DFT results

We ran HSE06+D3(BJ) on Al₃Ga₅TeSe₇ [P3m1] (-0.75% (0001) biaxial strain) (remark: without LO-TO splitting) and found that its highest zone-center phonon is 476 cm⁻¹. When Sb₂CrO₂S₃ [I4/mmm] is calculated with r²SCAN (remark: without LO-TO splitting), the highest zone-center phonon is 502 cm⁻¹. When gallium monoxide [Imm2] (ε_[010] = -0.5%, uniaxial) is calculated with GGA-PBEsol (remark: without LO-TO splitting), the highest zone-center phonon is 620 cm⁻¹. When PtCo₃N [Pm3̄m] (-1% (001) biaxial strain) is calculated with GGA-PBEsol (remark: without LO-TO splitting), the highest zone-center phonon is 611 cm⁻¹. We ran GGA-PBEsol on AgMgRbTe₂ [I4̄m2] (under uniaxial strain of +1% in the [001] direction, other dimensions fixed) (remark: without LO-TO splitting) and found that its highest zone-center phonon is 253 cm⁻¹. We ran r²SCAN on AlGa₃N₃As [Pm] (-1.2% (001) biaxial strain) (remark: without LO-TO splitting) and found that its highest zone-center phonon is 650 cm⁻¹. We ran PET-MAD-S 1.6 (machine-learned potential) on Hg₄Se₃Te [R3m] (+2.4% (112̄0) biaxial strain) (remark: without LO-TO splitting) and found that its highest zone-center phonon is 166 cm⁻¹. We ran r²SCAN on InCo₂Mn [Fm3̄m] (remark: doubtful: the cells may be in different spin or electronic states, so their differences needn't come from the stated change; without LO-TO splitting) and found that its highest zone-center phonon is 247 cm⁻¹. When TaP [I41md] is calculated with GGA-PBEsol (remark: without LO-TO splitting), the highest zone-center phonon is 409 cm⁻¹. As measured, it has a highest zone-centre phonon of 411 cm⁻¹ (single crystal, Raman at room temperature). We ran PET-OMat-S (machine-learned potential) on Ti2MnRu [Fm-3m] (remark: without LO-TO splitting) and found that its highest zone-center phonon is 273 cm⁻¹. When Cd₂Pb₂S₃Te [Cm] (ε_[010] = +0.8%, uniaxial) is calculated with GGA-PBEsol (remark: doubtful: this method may have relaxed the cell to another structure than the given one; without LO-TO splitting), the highest zone-center phonon is 228 cm⁻¹. We ran LDA on RbYS2 [P63/mmc] (+2.25% biaxial strain in the (10-10) plane) (remark: without LO-TO splitting) and found that its highest zone-center phonon is 308 cm⁻¹. We ran optB88-vdW on LiCdPTe4 [I-4] (remark: without LO-TO splitting) and found that its highest zone-center phonon is 326 cm⁻¹. When Cd2Zn3S2Te3 [R3m] (+2.4% biaxial strain in the (0001) plane, other dimensions held) is calculated with PET-OMat-S+D3(BJ) (machine-learned potential) (remark: without LO-TO splitting), the highest zone-center phonon is 298 cm⁻¹. We ran HISS on Tl2H2I3Br [Fmm2] (-1% biaxial strain in the (001) plane) (remark: without LO-TO splitting) and found that its highest zone-center phonon is 1820 cm⁻¹. We ran HSE on NiAs-type barium oxide (-3% (112̄0) biaxial strain) (remark: without LO-TO splitting) and found that its highest zone-center phonon is 455 cm⁻¹. In experiments on unstrained BaO (Fm-3m), the highest zone-centre phonon is 146 cm⁻¹ (infrared TO mode).